We ran PBE on PtMg2 (I4/mcm) and found that its ρ is 6.87 g/cc, its formation energy ΔE_cp relative to the most competing phases is 37 meV atom⁻¹, its cohesive energy E_c is 3.51 eV atom⁻¹ and its D(E_F) is 0.34 per eV per atom.

We ran r²SCAN on BiPO4 (P4/nbm) and found that its atomic volume is 11.8 A^3/atom. Experimentally, BiPO4 (P21/m) has a volume of 13.44 Å³/atom (diffraction).

We ran r²SCAN on TlSbTe2 (R-3m) and found that its ρ is 7.05 g/cc, its formation energy ΔE_cp relative to the most competing phases is -24 meV atom⁻¹ and its cohesive energy E_c is 2.54 eV atom⁻¹. Measurements on it find a density of 7.26 g/cm³.

When TcMnAc2O6 (Pmna) is calculated with r²SCAN, the ρ is 8.78 g/cc, the formation energy ΔE_cp relative to the most competing phases is 37 meV atom⁻¹, the cohesive energy E_c is 6.16 eV atom⁻¹ and the D(E_F) is 0.10 per eV per atom.

When GdC2 (P42/mnm) is calculated with PBE, the ΔE_f is -0.06 eV atom⁻¹. In the lab, GdC2 (I4/mmm) shows a formation enthalpy of -101.2 kJ/mol (298 K, solid-state galvanic cell).

We ran DD-r²SCANH on KHSiO3 (Cmce) and found that its computed band gap is 9.31 eV.

We ran r²SCAN+rVV10 on SnMgTl2Se4 (I-42m) and found that its ρ is 6.54 g/cc, its formation energy ΔE_cp relative to the most competing phases is -6 meV atom⁻¹ and its cohesive energy E_c is 3.33 eV atom⁻¹.

We ran PBE on Zr3N4 (I-43d) and found that its atomic volume is 16.0 A^3/atom.